First-principles data

| Formula | Symmetry | Case | Functional | Remark | Result | experiment |
|---|---|---|---|---|---|---|
| Lu2MnO4 | P4/ncc | - | PBE+U | - | formation enthalpy -3.31 eV atom⁻¹ | - |
| SnSiO4 | I-4m2 | - | DFT-HSE06 | - | theoretical E_g^dir 4.626 eV | - |
| trigonal AsBrCrLi | P3m1, trigonal | lattice parameters set to LiCrAsI values | TPSS | - | net magnetic moment μ 0.75 μB/atom | - |
| monoclinic GaIn2N8Sc5 | Cm, monoclinic | -0.75% axial strain in the [100] direction | DFT-PBEsol | doubtful: differences from other cells or methods may come from unequal k-meshes, smearings or other settings | electron effective mass 0.42 m_e | - |
| orthorhombic indium(II) sulfide | Pnnm, orthorhombic | - | DFT-r2SCAN | - | mean atomic volume 24.9 Å³/atom | volume = 23.29 Å³/atom (diffraction) |
| monoclinic MgO2Sn | P2_1/m, monoclinic | (001) plane strained biaxially by -0.5% | PBE0@PBE | - | theoretical E_g^dir 3.846 eV | - |
| tetragonal Ba3S9Ti2Zr | P4mm, tetragonal | - | SevenNet-l3i5 (machine-learned potential) | - | lowest Γ-point phonon frequency excluding acoustic modes (imaginary reported as negative) -81.59 cm-1 | - |
| Zn5S3Se2 | R3m | at 2 GPa | r2SCAN+D3(BJ)-ATM | - | theoretical E_g^dir 2.231 eV | - |
| tetragonal HfN2V | P4/mmm, tetragonal | - | DFT-PBEsol | - | formation enthalpy -1.51 eV atom⁻¹ | - |
| monoclinic MoN4Zn3 | P2_1, monoclinic | - | DFT (LDA) | - | theoretical bandgap 0.48 eV | - |
| cubic germanium(IV) selenide | Pa-3, cubic | - | rVV10 | - | theoretical density 4.852 g/cc; mean nearest-neighbour (NN) spacing 2.579 Å; unit-cell edge length a 6.809 Å; smallest separation between any germanium atom and another atom 2.879 Å | GeSe2 (orthorhombic): density = 4.345 g/cm³ |
| Sr2Zr2Se3Te3 | Amm2 | - | DFT (LDA) | doubtful: it includes the strain energy of another functional's geometry | formation enthalpy -1.27 eV atom⁻¹ | - |
| rhombohedral InN2Sc | R-3m, rhombohedral | - | DFT-PBE | - | mean atomic volume 12.4 Å³/atom | - |
| Ge2S5SbSc | - | 2D sheet, +1.5% in-plane biaxial strain | PBEsol+SOC | doubtful | electron affinity (EA) 5.80 eV | - |
| trigonal Al5InN5Sb | P3m1, trigonal | (0001) plane strained biaxially by +2% | DFT-PBEsol | - | (0001) out-of-plane strain -1.479 % | - |
| 33R-carborundum | - | +1% axial strain in the [1-100] direction | DFT-PBE | doubtful: the k-points may have missed a band edge, or a crossing of bands | electron effective mass 0.50 m_e | unstrained SiC (phase not stated): electron mass = 0.6 m_e (mean value) |
| wurtzite cadmium monosulfide | P6_3mc, hexagonal | - | r2SCAN+D3(BJ) | - | theoretical bandgap 1.65 eV | band gap = 2.4 eV (bulk) |
| trigonal Bi2S3Sb | P-3m1, trigonal | P = 2 GPa | LAK | doubtful | electronic density of states at the Fermi level N(E_F) 0.464 states/eV per atom | - |
| TaNbS5 | Imma | - | DFT-PBE | - | formation enthalpy -0.63 eV atom⁻¹ | - |
| monoclinic indium pyrosilicate | C2/m, monoclinic | - | AM05 | - | formation enthalpy -2.19 eV atom⁻¹ | - |
| KAlHf2O6 | Fm-3m | - | DFT-PBE | - | electronic density of states near the Fermi level (within about 0.2 eV) 0.487 states/eV per atom; arithmetic mean of the Voigt and Reuss shear moduli 69.20 GPa; isotropic Young's modulus in the Voigt–Reuss–Hill (VRH) scheme 179.6 GPa; stiffness matrix element C11 307.3 GPa; stiffness matrix element C12 68.11 GPa; stiffness matrix element C44 47.18 GPa | - |
| monoclinic CrPtTe4 | P2/m, monoclinic | - | rev-vdW-DF2 | - | electronic density of states near the Fermi level (within about 0.2 eV) 0.380 states/eV per atom; spin polarisation in the vicinity of the Fermi level 16.36 %; maximum local spin moment 2.818 μB | - |
| trigonal zirconium(IV) telluride | P-3m1, trigonal | - | PBE+D3(BJ) | - | theoretical density 6.758 g/cc; mean nearest-neighbour (NN) spacing 2.888 Å; unit-cell edge length a 3.875 Å; c-axis lattice parameter 6.545 Å; mean bond length between the Zr site and its 6 nearest neighbours 2.888 Å | density = 6.38 g/cm³, a = 3.95 Å (CdI2 type) |
| tetragonal BiNa2O6Ta | P4/mmm, tetragonal | - | DFT-PBE | - | mean atomic volume 13.6 Å³/atom | - |
| monoclinic GeO8Si3 | C2, monoclinic | (001) plane strained biaxially by +0.8% | DFT-r2SCAN | - | theoretical E_g^dir 5.514 eV | - |
| hexagonal BiSe4Ta | P-6m2, hexagonal | - | PBE+D3(BJ) | - | unit-cell edge length a 3.556 Å; c-axis lattice parameter 13.20 Å; theoretical density 8.107 g/cc; mean nearest-neighbour (NN) spacing 2.751 Å; shortest Bi nearest-neighbour distance 2.875 Å; longest center-to-vertex distance in the Bi coordination polyhedron 2.875 Å | - |
| cubic AgNbRu2 | Fm-3m, cubic | - | SevenNet-l3i5 (machine-learned potential) | - | mean atomic volume 16.0 Å³/atom | - |
| WMo3O8 | Cmmm | - | DFT-PBEsol | - | formation enthalpy -2.03 eV atom⁻¹ | - |
| SbScSe2Te2 | - | 2D sheet | DFT-PBE | - | mean nearest-neighbour (NN) spacing 2.780 Å; thickness between the outermost atoms 3.766 Å; unit-cell edge length a 3.807 Å; length of lattice vector b 6.987 Å; mean bond length between the Sb site and its 6 nearest neighbours 2.850 Å | - |
| trigonal Al2B2N3P | P3m1, trigonal | - | PET-OMat-S (machine-learned potential) | doubtful: it includes the strain energy of another functional's geometry | formation enthalpy -0.34 eV atom⁻¹ | - |
| trigonal Ba2CaO9Pb3 | P-3m1, trigonal | - | DFT-r2SCAN | - | formation enthalpy -1.81 eV atom⁻¹ | - |
| tetragonal SiS2 | I-42d | -0.75% biaxial strain in the (001) plane | DFT (LDA) | - | (001) out-of-plane strain 0.907 % | - |